Simulation summary

We ran r²SCAN on a (100)-oriented surface of Ag2HgGeTe4 (I-42m) (12.7 Å slab) and found that its computed smallest direct gap is 0.848 eV.
When RhPSe (P213) is calculated with HSE12, the computed smallest direct gap is 2.401 eV.
We ran HSE on a (10-10)-oriented surface of cesium gold oxide (Cs3AuO) (P63/mmc) (20.1 Å slab) and found that its computed smallest direct gap is 2.394 eV.
We ran HSE12 on a sheet of Mo2SeTe3 (P2/m) (1 layer) and found that its computed smallest direct gap is 1.743 eV.
When the (010) surface of Mg3S2Se (Cc) (6.1 Å film) is calculated with r²SCAN, the computed smallest direct gap is 3.384 eV.
We ran MVS on the (101) surface of stishovite (SiO2) (P42/mnm) (9.0 Å film) and found that its computed smallest direct gap is 5.471 eV. Experiment gives bulk SiO2 (P42/mnm) an optical gap of 8.75 eV (single crystal, 290 K, optical absorption threshold).
When a (10-10)-oriented surface of rubidium thallium iodide (RbTlI2) (R-3m) (4.3 Å slab) is calculated with HSE, the computed smallest direct gap is 2.635 eV.
When cesium lithium antimonide (CsLi2Sb) (Pmmn) is calculated with DFT-LDA, the computed smallest direct gap is 0.665 eV.
We ran HSE on a (001)-oriented surface of thallium cadmium bromide (TlCdBr3) (Pnma) (15.2 Å slab) and found that its computed smallest direct gap is 4.008 eV.
We ran r²SCAN on the (010) surface of CoPS (P21/c) (13.4 Å film) and found that its computed smallest direct gap is 0.349 eV.
We ran HSE12+SOC on a (010)-oriented surface of laurionite-type SrHOI (6.3 Å slab) and found that its computed smallest direct gap is 4.262 eV.
When a (001)-oriented surface of calcium vanadium nitride (Ca3VN3) (Cmcm) (5.0 Å slab) is calculated with DFT-LDA, the computed smallest direct gap is 0.911 eV.
We ran HSE on rubidium gold carbide (RbAuC2) (P4/mmm) and found that its computed smallest direct gap is 3.191 eV.
When BaZnOS (P3m1) is calculated with GGA-PBEsol, the computed smallest direct gap is 2.370 eV.
When the (010) surface of K2Ag2GeSe4 (Fddd) (6.8 Å film) is calculated with GGA-PBEsol, the computed smallest direct gap is 1.575 eV.
When a (100) film of K2CdGeSe4 (about 8 Å thick (on the ordered crystal's own axes), with S for the outermost Se) is calculated with HSE, the computed smallest direct gap is 2.784 eV.